First-principles data

Crystal, Space group, Case, measured, Theory, Remark, Result
NdPtSn, "P6̄2m, hexagonal", -, -, PBE, -, magnetic moment 1.08 μB/atom
MoW₂N₃, "P6̄2c, hexagonal", "(112̄0) plane strained biaxially by +2%, remaining dimensions unchanged", -, vdW-DF, -, calculated band gap 0.00 eV
ordered Mg₀.₈₇₅Cd₀.₁₂₅O, "P2/m, monoclinic", same cell size and shape as Mg₇ZnO₈, -, PBE, -, hole mass (harmonic mean over directions) 1.343 m_e
M'-type YTaO₄, -, -, -, PBE, -, shortest distance from Y to its first shell of neighbours 2.287 Å; longest distance from Y to its first shell of neighbours 2.599 Å
InTaAs2Cl2, Pm, "+1.6% biaxial strain in the (001) plane, other dimensions held", -, optB88-vdW, -, "energy relative to the unstrained cell 2.310 meV/atom; mean in-plane stress, positive in tension 0.781 GPa"
TaRe, "Cmmm, orthorhombic", -, -, LDA, -, volume 15.6 Å³/atom
ordered In₀.₅Al₀.₅Sb, "P4̄m2, tetragonal", -, -, PBE, -, volume 33.3 Å³/atom
MoTe2, -, sheet, -, PET-OMAD-S (machine-learned potential), -, lowest optical phonon at the zone centre (negative if imaginary) 116.3 cm⁻¹
ordered Al₀.₇₅Ga₀.₂₅As, "P4̄3m, cubic", biaxially strained by +3% in the (111) plane, -, PBE, doubtful, electron effective mass 0.14 m_e
InGaO3, R3c, +1.6% biaxial strain in the (11-20) plane, "unstrained InGaO3 (β-Ga2O3 type, C2/m): band gap = 3.3 eV (approximate)", GW (G0W0@PBE), -, calculated band gap 2.90 eV
CoNi₂Cu₃Sn₂, "Pm, monoclinic", -3% uniaxial deformation along [100], -, r²SCAN, -, volume 13.0 Å³/atom
antifluorite Mg2Ge, Fm-3m, -, "shear modulus = 46.8 GPa (Voigt average from measured stiffnesses), C11 = 118 GPa (single crystal, 298 K, adiabatic), C12 = 23 GPa, C44 = 46.5 GPa (sound velocities)", PBEsol, -, shear modulus (Hill average) 43.92 GPa; Young's modulus (Hill average) 103.1 GPa; elastic constant C11 112.4 GPa; elastic constant C12 22.72 GPa; elastic constant C44 43.31 GPa; Poisson's ratio (Hill average) 0.173